TiVAl₂ intermetallic in P4/mmm by PBEsol+DMFT -> calculated band gap 0.00 eV
zinc-blende CdS in F-43m, +1.5% shear strain between [110] and [001] by PET-MAD-S 1.6 (machine-learned potential) -> strain-induced change in total energy 0.460 meV per atom, τ_shear 0.364 GPa
Li2CrOF5 in Cm by MVS -> maximum local spin moment 1.226 μB
MnW₃B₈ (manganese tungsten boride) in Fmmm by GGA-PBEsol (remark: not the ground state) -> K_0 301 GPa
ZnSr₂O₂I₂ in C2/m by r2SCAN+D3(BJ)-ATM -> ΔH_f -2.32 eV per atom
ZnCdSSe in P3m1, (0001) plane strained biaxially by -0.8% by Stillinger-Weber (force field) (remark: without LO-TO splitting) -> maximum zone-center phonon frequency (no LO-TO splitting) 429 1/cm
LaIn₂BiS₄ (lanthanum indium bismuth sulfide) in P2/m by LMBJ -> m_e* 0.25 mₑ
GaAl3PAs3 in Cm by PET-OMAD-S (machine-learned potential) -> volume per atom 22.2 Å³/atom
TaV₃Rh₄ intermetallic in I4/mmm by LDA -> calculated band gap 0.00 eV
tetragonal CuSrO₂ by HSEsol -> electronic DOS in a window of about ±0.2 eV centered on the Fermi energy 0.136 states/eV per atom
Ag₂CdThTe₄ (silver cadmium thorium telluride) in P2/m by GGA-PBEsol (remark: without LO-TO splitting) -> maximum zone-center phonon frequency (no LO-TO splitting) 144 1/cm
Ta3Nb2Zn in P4/mmm by HSE06 -> volume per atom 17.4 Å³/atom
Sr₂KSbO in P4/mmm by MACE-MPA-0 (machine-learned potential) (remark: without LO-TO splitting) -> maximum zone-center phonon frequency (no LO-TO splitting) 302 1/cm
P₂O₃ in Fdd2 by GGA-PBEsol -> volume per atom 18.0 Å³/atom [measured: P2O3 (P21/m): volume = 16.60 Å³/atom (diffraction)]
TiAs (titanium arsenide) in P6̄m2, (0001) plane strained biaxially by -2% by MACE-MPA-0 (machine-learned potential) -> strain-induced change in total energy 4.488 meV per atom, mean biaxial stress (tension positive) -2.125 GPa
Cd₂AgZn intermetallic in P4mm by GGA-PBEsol -> lowest Γ-point phonon frequency excluding acoustic modes (imaginary reported as negative) 67.94 1/cm
hcp Al by HSE12s (remark: doubtful: differences from other cells or methods may come from unequal k-meshes, smearings or other settings) -> electronic DOS in a window of about ±0.4 eV centered on the Fermi energy 0.371 states/eV per atom
SiP in R-3m, at 1.5 GPa by LDA -> volume per atom 18.8 Å³/atom [measured: SiP (Cmc21) at ambient pressure: volume = 20.64 Å³/atom (293 K, diffraction)]
Pb₇S₅SeTe in R3m by HSE06 -> calculated band gap 0.85 eV
CsRbSn₂O₃ (cesium rubidium tin oxide) in R3̄m, (101̄0) plane strained biaxially by -2.4% by HSE06 -> unit cell dimension c 15.94 Å, theoretical density 4.881 g/cm³, average nearest-neighbor distance 2.341 Å, minimum first-shell distance around Sn 2.036 Å, longest center-to-vertex distance in the Sn coordination polyhedron 2.055 Å, lattice strain perpendicular to the (101̄0) planes 0.848 %
Ge4TeSeS4 in P1 by GGA-PBEsol -> direction-averaged hole mass m_h (harmonic mean) 0.915 mₑ, Hill shear modulus 4.76 GPa, Hill-averaged Young's modulus 12.21 GPa, maximum phonon frequency at Γ (simulation cell) 401.2 1/cm, polycrystalline Poisson's ratio ν (Hill average) 0.283, longitudinal sound speed in the polycrystalline material 2.208 km/s
Mg2Zn3Se4Te in Imm2, at 2 GPa by r²SCAN -> calculated band gap 1.94 eV
ordered Hf₀.₂Zr₀.₈Se₂ in P3̄m1 by r2SCAN+rVV10 -> m_e* 0.53 mₑ
BaCuAs (barium copper arsenide) in P6̄m2, lattice parameters set to BaCuP values by GGA-PBEsol -> calculated band gap 0.00 eV